{"compound": "Ge₂SSe", "space_group": "Pmc2₁, orthorhombic", "system": "atomically thin sheet, 2-layer stack", "method": "GGA-PBEsol", "remark": "doubtful", "VBM depth below vacuum [eV]": 4.65, "experiment": "Ge2SSe (alloy, Pnma): ionisation energy 5.6 eV (XPS)"}
{"compound": "Ga4AsSb3", "space_group": "Cm", "system": "(010) surface, 4.3 Å film", "method": "GGA-PBEsol", "VBM depth below vacuum [eV]": 4.92}
{"compound": "chalcopyrite copper gallium diselenide", "system": "(1 1 0)-oriented surface, 12.0 Å thick layer", "method": "HSEsol", "VBM depth below vacuum [eV]": 5.95}
{"compound": "AlGaPSb", "space_group": "R3m, rhombohedral", "system": "(11-20)-oriented surface, 4.1 Å thick layer", "method": "GGA-PBE", "VBM depth below vacuum [eV]": 5.24}
{"compound": "Mo₂W₂Se₇Te", "space_group": "Pm, monoclinic", "system": "atomically thin sheet, 1-layer", "method": "HSEsol", "remark": "doubtful", "VBM depth below vacuum [eV]": 5.71}
{"compound": "LiO₄I", "space_group": "I4₁/a, tetragonal", "system": "atomically thin sheet, 1-layer", "method": "HSE06@PBE", "VBM depth below vacuum [eV]": 9.82}
{"compound": "wurtzite InN", "space_group": "P63mc", "system": "(10-10) surface, 12.3 Å film", "method": "GGA-PBEsol", "VBM depth below vacuum [eV]": 5.19}
{"compound": "silver copper fluoride (AgCuF₄)", "space_group": "P2₁/c, monoclinic", "system": "atomically thin sheet, 2-layer stack", "method": "PBE+D3(BJ)", "VBM depth below vacuum [eV]": 6.93}
{"compound": "GeTiO₃", "system": "substitutional Li impurity at the Ge site (LiGe) in a sheet, 1 out of 6", "method": "HSE03", "remark": "doubtful", "VBM depth below vacuum [eV]": 6.01}
{"compound": "Al₂AsP", "space_group": "P3m1, trigonal", "system": "(11-20)-oriented surface, 5.9 Å thick layer", "method": "HSE06@PBE", "VBM depth below vacuum [eV]": 6.00}
{"compound": "ScGe₂SbS₅", "space_group": "P3m1, trigonal", "system": "atomically thin sheet, 1-layer", "method": "LDA", "remark": "doubtful", "VBM depth below vacuum [eV]": 6.58}
{"compound": "Al₂InPAs₂", "space_group": "I-4m2, tetragonal", "system": "(1 0 0)-oriented surface, 8.1 Å thick layer", "method": "revTPSS", "VBM depth below vacuum [eV]": 5.21}
{"compound": "MoW₂S₅Se", "system": "neutral vacant S site (VS) (site 3 of 5) in a sheet, cell size N_atoms = 27", "method": "HSE06@PBE", "remark": "doubtful", "VBM depth below vacuum [eV]": 5.77}
{"compound": "P-gold(I) bromide", "system": "atomically thin sheet, 4-layer stack", "method": "PBE0@PBE", "VBM depth below vacuum [eV]": 6.17}
{"compound": "In₂SeS", "space_group": "R3m, rhombohedral", "system": "atomically thin sheet, 4-layer stack", "method": "LDA", "remark": "doubtful", "VBM depth below vacuum [eV]": 5.71}
{"compound": "indium gallium arsenide (In₄GaAs₅)", "space_group": "Imm2, orthorhombic", "system": "(1 0 0)-oriented surface, 6.5 Å thick layer", "method": "GGA-PBEsol", "VBM depth below vacuum [eV]": 4.91}
{"compound": "monoclinic hafnium oxide", "system": "(0 0 1)-oriented surface, 10.6 Å thick layer", "method": "HSE06+D3(BJ)", "VBM depth below vacuum [eV]": 8.21}
{"compound": "BiSb₃S₃Te₃", "space_group": "Cm, monoclinic", "system": "atomically thin sheet, 2-layer stack", "method": "PBE+D3(BJ)", "remark": "doubtful", "VBM depth below vacuum [eV]": 5.03}
{"compound": "AlGaNP", "space_group": "R3m, rhombohedral", "system": "(11-20)-oriented surface, 6.9 Å thick layer", "method": "r²SCAN", "VBM depth below vacuum [eV]": 4.96}
{"compound": "zinc-blende cadmium telluride", "system": "(1 1 0)-oriented surface, 4.7 Å thick layer", "method": "GGA-PBE", "VBM depth below vacuum [eV]": 5.40, "experiment": "ionisation energy 5.8 eV ((110) face)"}
{"compound": "B₂NP", "space_group": "R3m, rhombohedral", "system": "(11-20)-oriented surface, 7.2 Å thick layer", "method": "GGA-PBEsol", "VBM depth below vacuum [eV]": 5.02}
{"compound": "rock-salt sodium fluoride", "system": "(0 0 1)-oriented surface, 11.3 Å thick layer", "method": "HSE06@PBE", "VBM depth below vacuum [eV]": 8.66}
{"compound": "Pb₃SeTe₂", "space_group": "P-3m1, trigonal", "system": "(10-10)-oriented surface, 11.8 Å thick layer", "method": "HSE06@PBE", "VBM depth below vacuum [eV]": 4.91}
{"compound": "GaInSTe", "space_group": "Pmn2₁, orthorhombic", "system": "(1 0 0)-oriented surface, 8.2 Å thick layer", "method": "rSCAN", "VBM depth below vacuum [eV]": 5.64}
{"compound": "aluminum arsenide", "system": "(110)-cut slab, film thickness ~12 Å", "method": "rSCAN", "VBM depth below vacuum [eV]": 5.66}
{"compound": "diamond cubic Si", "space_group": "Fd-3m", "system": "(001) surface, 9.6 Å film, hydrogen-capped", "method": "optB88-vdW", "VBM depth below vacuum [eV]": 5.31}
{"compound": "wurtzite InP", "space_group": "P63mc", "system": "(10-10) surface, 3.6 Å film", "method": "GGA-PBE", "VBM depth below vacuum [eV]": 5.18, "experiment": "InP (phase not stated): ionisation energy 5.69 eV (photothreshold)"}
{"compound": "GeSSe", "space_group": "P3m1, trigonal", "system": "atomically thin sheet, 1-layer", "method": "HSE03", "remark": "doubtful", "VBM depth below vacuum [eV]": 5.94}
{"compound": "Zn₂SeTe", "space_group": "R3m, rhombohedral", "system": "(11-20)-oriented surface, 4.1 Å thick layer", "method": "HSE06@PBE", "VBM depth below vacuum [eV]": 6.14}
{"compound": "hafnium zirconium selenide (HfZr₂Se₆)", "space_group": "P-31m, trigonal", "system": "atomically thin sheet, 1-layer", "method": "LDA", "VBM depth below vacuum [eV]": 5.81}
{"compound": "Sn₂SiGeSe₈", "system": "atomically thin sheet", "method": "LDA", "VBM depth below vacuum [eV]": 5.97}
{"compound": "cadmium zinc selenide (CdZn₄Se₅)", "space_group": "I-4m2, tetragonal", "system": "(1 0 0)-oriented surface, 4.1 Å thick layer", "method": "GGA-PBEsol", "VBM depth below vacuum [eV]": 5.84}